Formula & Symmetry & Functional & Volume [Å³/atom] & observed \\
\hline
LiNi3B2 & Imma, No. 74 & DFT (r2SCAN) & 10 & - \\
Ba3Ge2O4Te3 & R3m & HSEsol & 26 & - \\
LaIr2B2 & Fddd & DFT-PBE & 15 & - \\
CoTiCl5 & C2/m, No. 12 & r2SCAN+U+rVV10 & 23 & - \\
TlMnCl3 & Pnma, No. 62 & r2SCAN+rVV10 & 24 & - \\
OsSbAs & P2/m & DFT (r2SCAN) & 19 & - \\
TlInThF6 & Pm, No. 6 & hybrid DFT (HSE06) & 19 & - \\
KBePO4 & Pna2_1, No. 33 & DFT (r2SCAN) & 12 & volume = 12.51 Å³/atom (diffraction) \\
Na2MnCl4 & Pbam & r2SCAN+rVV10 & 22 & volume = 22.66 Å³/atom (diffraction) \\
FeF4 & Cmcm & r2SCAN+U & 15 & - \\
LaBi2O4I & P4/mmm, No. 123 & DFT (r2SCAN) & 20 & volume = 19.32 Å³/atom (diffraction) \\
TlFeO2 & R-3m, No. 166 & DFT (r2SCAN) & 13 & - \\
Fe3V5O12 & P1, No. 1 & r2SCAN+U & 10 & - \\
Li6BeSiN4 & I-4, No. 82 & DFT (r2SCAN) & 8 & - \\
Ruddlesden-Popper Sr3Co2O7 & - & r2SCAN+U & 12 & - \\
SrSeO3 & P2_1/c, No. 14 & DFT-PBE & 17 & SrSeO3 (P21/m): volume = 15.29 Å³/atom (295 K, diffraction) \\